Calculated properties

When Se_Te in cubic Mg3Ag2Te4 (No. 215) (1-in-16 replacement) is calculated with PBEsol, the cell length a is 6.449 Å, the average bond length at the dopant site (5 nearest neighbors) is 2.649 Å and the relative change in volume per atom is -1.359 %. When the (010) surface of IrPt (Pmmn) (5.8 Å film) is calculated with PBEsol, the work function Φ is 5.6 eV. When a thin film exposing the (110) face of IrAl (thickness ≈ 11 Å, W substituted for the outermost Al) is calculated with rev-vdW-DF2, the D(E) averaged from about 0.2 eV below to about 0.2 eV above E_F is 0.664 states/eV per atom. As measured, Nb (Im-3m) has a volume of 18.07 Å³/atom (diffraction). When bcc niobium is calculated with PBEsol, the cell volume per atom is 17 Å³ per atom. We ran PBE0@PBE on the (010) surface of orthorhombic Mg2ZnO3 (No. 71) (t_film = 8.5 Å) and found that its theoretical electronic band gap is 4.8 eV. When Pb substituting for In (next to 1 In and 3 Se) in In3GaTe2Se2 (P3m1) (1 in 12) is calculated with LDA (remark: doubtful: the moment doesn't fit the electron count, so bands are partly filled on this k-mesh), the theoretical energy of the lowest unoccupied state relative to the highest occupied state is 0.000 eV. We ran LDA on the (001) surface of diamond-cubic germanium (7.2 Å slab, dangling bonds saturated with H) (remark: doubtful: it includes the strain energy of another functional's geometry) and found that its E_surf with the bulk solid and H2 molecules as reference states is 0.366 J m-2. Experimentally, Cu2O (Pn-3m) has an electron affinity of 3.1 eV (approximate value). When the (111) surface of cuprite cuprous oxide (t_film = 4.9 Å) is calculated with vdW-DF-C09, the CBM depth below vacuum is 4.6 eV.